With DFT (PBEsol), we obtain for TiPdNiGa (space group F-43m) an atomic volume of 13.6 Å³ per atom.

With PBEsol+SOC, we obtain for Cu2VAlO4 (space group P-3m1) a net magnetic moment μ of 0.23 μB/atom.

With SevenNet-0 (machine-learned potential), we obtain for InAl4N2P3 (space group R3m) a lowest ω_opt(Γ) (< 0 if imaginary) of 49.03 1/cm.

Calculations on AlB4N5 (space group I-4m2) (-0.5% (100) biaxial strain) with TASK yield a direction-averaged hole mass m_h (harmonic mean) of 0.963 m0.

With r2SCAN+rVV10, we obtain for GeBi4STe6 (space group P-3m1) a calculated band-gap energy of 0.58 eV.

Calculations on In6CN2 (space group C2/m) with vdW-DF3-opt1 yield a formation enthalpy of 0.36 eV per atom.

Calculations on Mn2N (space group P-31m) (spins up-up-down) with WC (remark: doubtful) yield an energy relative to the ferromagnetically initialized state of -28.83 meV per Mn atom.

With r2SCAN meta-GGA, we obtain for Zn8S5Se2Te (space group P3m1) (+0.75% (0001) biaxial strain) a calculated band-gap energy of 0.71 eV.

Calculations on CoMn (space group P3m1) (-2.4% (10-10) biaxial strain) with DFT (PBEsol) yield a unit-cell parameter c of 7.694 Å, a mass per unit volume of 9.568 g/cm^3, a mean NN distance of 2.374 Å, a shortest Mn–X distance (X in the first shell) of 2.370 Å, a longest Mn bond length in the first coordination shell of 2.462 Å and an ε_zz (z normal to the (10-10) plane) of 1.810 %.

With HSE06 hybrid DFT, we obtain for thortveitite-type Co2P2O7 (all spins aligned parallel) a largest local spin magnetic moment μ_spin of 2.756 μ_B.

Calculations on Mn2NiZn3 (space group P4/mmm) with vdW-DF-cx yield a net magnetic moment μ of 0.93 μB/atom.

In the lab, unstrained Bi2Te3 (R-3m) shows a volume of 33.87 Å³/atom (diffraction). Calculations on Bi2Te3 (space group Fdd2) (+1% (100) biaxial strain) with PET-OMat-S (machine-learned potential) (remark: doubtful: it relaxed to a cell whose proportions differ from the given one's by over 8%) yield an atomic volume of 39.6 Å³ per atom.